Crystal	Symmetry	Case	Method	Remark	Result	observed
GaIn5P3Sb3	P3m1	+2.4% uniaxial strain along [0001]	PET-MAD-S 1.6 (machine-learned potential)	-	volume 29.5 Å^3/atom	-
cesium lead bromide (CsPbBr3)	Cmcm	-	r2SCAN	-	formation energy per atom -1.61 eV atom⁻¹	-
In6TeSe2S3	P3m1	-	MACE-MPA-0+D3(BJ) (machine-learned potential)	-	volume 29.4 Å^3/atom	-
Ga2Al5P4Bi3	R3m	-	optB86b-vdW	doubtful: it includes the strain energy of another functional's geometry	formation energy per atom -0.18 eV atom⁻¹	-
Ru9Ni	P-6m2	-3.6% biaxial strain in the (0001) plane	GFN1-xTB (tight binding)	-	strain energy per atom 57.24 meV per atom; average in-plane stress (tensile positive) -20.38 GPa	-
Rb2TeBr2Cl2I2	C2/m	-1.5% uniaxial strain along [010]	HSE06	-	calculated lowest direct bandgap 2.838 eV; hole conductivity effective mass (directional harmonic mean) 1.280 mₑ; strain energy per atom 0.274 meV per atom; uniaxial stress (tension positive) -0.130 GPa	-
Co2Ti3Si3	Cmcm	-1.2% uniaxial strain along [010]	PET-OMat-S (machine-learned potential)	-	strain energy per atom 1.120 meV per atom; uniaxial stress (tension positive) -2.196 GPa	-
HfLi2Na2S2O2	C2/m	-	MACE-MPA-0 (machine-learned potential)	-	B_0 47 GPa	-
LaCuS3	R-3c	-	PBEsol	-	formation energy per atom -1.14 eV atom⁻¹	-
Bi4Cu2Ag	R-3m	-	HSE06	-	volume 24.7 Å^3/atom	-
CaAs	P-62m	-1% uniaxial strain along [0001]	r2SCAN	-	volume 26.3 Å^3/atom	unstrained CaAs (P-62m): volume = 26.39 Å³/atom (diffraction)
ZnPdY2	P4/mmm	-	SevenNet-l3i5 (machine-learned potential)	-	minimum optical phonon frequency ω_min at the Γ point (imaginary modes negative) 72.03 cm^-1	-
WNb3Ta4	P4/mmm	-	r2SCAN	-	lattice parameter along the a axis 3.280 Å; unit-cell parameter c 13.19 Å; ρ 13.89 g/cc; average nearest-neighbour interatomic distance 2.832 Å	-
AlHgAg2Sc4	R-3m	-	r2SCAN+SOC	-	volume 20.2 Å^3/atom	-
rhombohedral S	R-3	at 2 GPa	HSE06+D3	-	ΔV/V_0 -16.79 %	-
SrAsH	R3m	+1.5% biaxial strain in the (0001) plane, other dimensions held	PBEsol+D3	-	calculated lowest direct bandgap 1.502 eV	-